DFT results

Crystal; Space group; experimental value; Theory; V/N [Å^3/atom]
Mn2TaVO6; Pc; -; r²SCAN; 11.0
CuMn2F6; C2; -; r2SCAN+U; 12.4
(NH4)2MoCl6; I4/mmm; -; r2SCAN+rVV10; 13.9
MgZr2N2Se2; R-3m; -; r²SCAN; 16.6
Lu4IrBi2; I4/mcm; -; r²SCAN; 27.3
Ba3Lu2O6; I4/mmm; -; r²SCAN; 18.0
manganese(II) tantalate; P-31m; MnTa2O6 (Pbcn): volume 11.71 Å³/atom (diffraction); GGA-PBE; 12.3
Ta2IrB3; Cmcm; -; GGA-PBE; 10.9